According to GW (G0W0@r2SCAN), GeSiBr [P63/mmc] (start: r²SCAN) has a calculated electronic band gap of 1.78 eV.
According to r2SCAN+rVV10, cesium mercury antimonide (CsHgSb) [C2/m] has a calculated electronic band gap of 0.55 eV.
At the r2SCAN level, Sn11GeSe24 [P-3m1] shows a calculated electronic band gap of 0.45 eV.
At the HSE06 level, CuGa3As2Te2 [P-4m2] shows a calculated electronic band gap of 0.93 eV.
At the HSE06 level, Li6MgCl8 Suzuki phase shows a calculated electronic band gap of 7.50 eV.
At the HSE06 level, niobium cobalt germanide (NbCoGe) [F-43m] shows a calculated electronic band gap of 1.65 eV.
At the HSE06 level, calcium metagermanate perovskite [Pnma] shows a calculated electronic band gap of 3.91 eV.
According to r2SCANh, Cu3TaTe4 [P-42m] has a calculated electronic band gap of 0.99 eV.
According to G0W0 with spin-orbit coupling, Ca3Al2Ge3O12 [I4_1/acd] has a calculated electronic band gap of 6.45 eV. As measured, Ca3Al2Ge3O12 (garnet, Ia-3d) has an optical gap of 6.0 eV (approximate, absorption edge near 210 nm, diffuse reflectance).
According to HSE06+D3, zinc manganese oxide (Zn2MnO3) [Cmc2_1] has a calculated electronic band gap of 1.99 eV.
According to HSE06, cesium rhodium telluride (CsRhTe2) [R-3m] has a calculated electronic band gap of 1.17 eV.
At the HSE06 level, Al2SiO5 [I4_1/amd] shows a calculated electronic band gap of 7.50 eV. In the lab, Al2SiO5 (Pnma) shows a band gap of 9.1 eV (single crystal, XPS valence edge plus core-level electron energy loss onset).
According to HSE06, trithorium tetraphosphide [I-43d] has a calculated electronic band gap of 0.67 eV. In experiments on it, the band gap is 0.43 eV (Th3P4 type).
At the r2SCANh level, Li2Sr4(O2)5 [C2/m] shows a calculated electronic band gap of 4.58 eV.
At the HSE06 level, SrMnTh2N5 [I4/mcm] shows a calculated electronic band gap of 0.29 eV.
According to PBEsol, the Rh-Sn compound RhSn [P6/mmm] has a calculated electronic band gap of 0.00 eV.